First-principles data

We ran DFT-PBEsol on the indium gallium nitride InGaN2 (space group R3m) (remark: without LO-TO splitting) and found that its top zone-centre optical mode is 647 cm⁻¹. We ran MACE-MPA-0+D3(BJ) (machine-learned potential) on the lead hafnium titanium oxide Pb3HfTi2O9 (space group Cmmm) (remark: without LO-TO splitting) and found that its top zone-centre optical mode is 814 cm⁻¹. When FePtPdNi (space group Cmmm) is calculated with PET-OMat-S (machine-learned potential) (remark: without LO-TO splitting), the top zone-centre optical mode is 220 cm⁻¹. When the calcium zirconium titanium oxide Ca2ZrTiO6 (space group Amm2) is calculated with DFT-PBEsol (remark: without LO-TO splitting), the top zone-centre optical mode is 819 cm⁻¹. When hexagonal diamond Si (space group P63/mmc) (-2.25% biaxial strain in the (0001) plane) is calculated with SCC-DFTB (tight binding) (remark: without LO-TO splitting), the top zone-centre optical mode is 518 cm⁻¹. In experiments on unstrained Si (4-layer polytype, P63/mmc), the highest zone-centre phonon is 516 cm⁻¹ (powder, Raman at room temperature). When NiAs-type aluminium phosphide (+0.5% equibiaxial strain in (0001)) is calculated with DFT-PBEsol (remark: without LO-TO splitting), the top zone-centre optical mode is 437 cm⁻¹. We ran PET-MAD-S 1.6 (machine-learned potential) on Ga2Cs2Br3F3 (space group R3m) (remark: without LO-TO splitting) and found that its top zone-centre optical mode is 523 cm⁻¹. When the lithium iridium rhenium oxide Li2IrReO6 (space group R3) is calculated with SevenNet-0 (machine-learned potential) (remark: without LO-TO splitting), the top zone-centre optical mode is 731 cm⁻¹. We ran DFT-PBE on wurtzite aluminum antimonide (space group P63mc) (under 0.5 GPa) (remark: without LO-TO splitting) and found that its top zone-centre optical mode is 315 cm⁻¹. Experimentally, AlSb (F-43m) at ambient pressure has a highest zone-centre phonon of 319 cm⁻¹ (infrared reststrahlen reflectivity). When magnesium tin nitride (space group R3m) (under uniaxial strain of +3% in the [0001] direction, other dimensions fixed) is calculated with SevenNet-0+D3(BJ) (machine-learned potential) (remark: without LO-TO splitting), the top zone-centre optical mode is 619 cm⁻¹. We ran MACE-MPA-0 (machine-learned potential) on the scandium bismuth aluminum oxide ScBiAl2O6 (space group R3) (remark: without LO-TO splitting) and found that its top zone-centre optical mode is 662 cm⁻¹. When cubic perovskite calcium zirconium oxide is calculated with WC (remark: without LO-TO splitting), the top zone-centre optical mode is 629 cm⁻¹.